First-principles data

We ran RPA on gallium phosphide (GaP) (r2SCAN-optimized structure) and found that its ΔHf is -0.53 eV/atom. When it is measured, the formation enthalpy is -100.2 kJ/mol (zincblende, 298 K).
We ran PET-MAD (a learned potential that was trained on r²SCAN), at its own relaxed structure and not DFT's on orthorhombic strontium hydride and found that its ΔHf is -0.67 eV/atom. Experiment gives it a formation enthalpy of -43 kcal/mol (298 K).
We ran PBE+D3 on Li2O (Fm-3m) and found that its ΔHf is -1.99 eV/atom. Experiment gives it a formation enthalpy of -594 kJ/mol (298 K).
When tetragonal sodium thioantimonate is calculated with r²SCAN0, the ΔHf is -0.98 eV/atom.
When Cr2N (P-31m) is calculated with GGA-PBE, the ΔHf is -0.39 eV/atom. As measured, it has a formation enthalpy of -114 kJ/mol, or -0.394 eV/atom (298 K).
We ran B3LYP on tricobalt tetrasulfide (Co3S4) (Fd-3m, no. 227) and found that its ΔHf is -0.61 eV/atom. As measured, it has a formation enthalpy of -360 kJ/mol, or -0.53 eV/atom (298 K, thermochemical tables).
We ran r²SCAN+D4 on NbRh3 (Pm-3m) and found that its ΔHf is -0.57 eV/atom.
When thallium(I) telluride (Tl2Te) (C2/c, no. 15) is calculated with PET-OMat (a learned potential that was trained on PBE), at its own relaxed structure and not DFT's, the ΔHf is -0.32 eV/atom. As measured, it has a formation enthalpy of -92 kJ/mol, or -0.318 eV/atom (298 K).
When wolframite-type magnesium molybdate is calculated with GGA-PBEsol, the ΔHf is -2.34 eV/atom. Measurements on MgMoO4 (C2/m) find a formation enthalpy of -329.9 kcal/mol (298 K).
When pyrite-type nickel disulfide (Pa-3, no. 205) is calculated with GGA-PBE, the ΔHf is -0.25 eV/atom. In the lab, NiS2 (Pa-3) shows a formation enthalpy of -34 kcal/mol (298 K).
When NbO6Sr2Yb (P2_1/c, no. 14) is calculated with BLYP, the ΔHf is -3.09 eV/atom.
We ran r²SCAN+rVV10 on pyrite-type ruthenium disulfide and found that its ΔHf is -0.74 eV/atom. In experiments on RuS2 (Pa-3), the formation enthalpy is -48.1 kcal/mol, or -0.695 eV/atom (298 K).